Computed values

[rVV10] YK₂O₆I in Fm-3m, (001) plane strained biaxially by +3%: E(ε) − E(0) = 20.55 meV/atom, mean in-plane stress σ_∥ (positive = tensile) = 7.033 GPa
[GGA-PBEsol] AlNaSe₂ in C2: mean atomic volume = 37 Å3/atom; vs lab value: AlNaSe2 (C2/c): volume = 24.88 Å³/atom (diffraction)
[r²SCAN] AgMgCa₄ in P4/mmm: e-ph resistivity at 300 K (I ∥ ab) = 13.48 micro-ohm cm, 300 K lattice-scattering resistivity along c = 14.62 micro-ohm cm, electron-phonon coupling strength λ = 0.237, electronic mean free path at T = 300 K = 12.05 nm
[HSE06] HgNa₂Te₂ in I4/mmm: strong-absorption edge at α = 10 × 10⁴ cm⁻¹ = 3.407 eV, reflectance R at λ = 589 nm = 17.43 %, refractive index at 589 nm = 2.433, k at 589 nm = 0.016, refractive index at 193 nm = 1.586, k at 193 nm = 1.636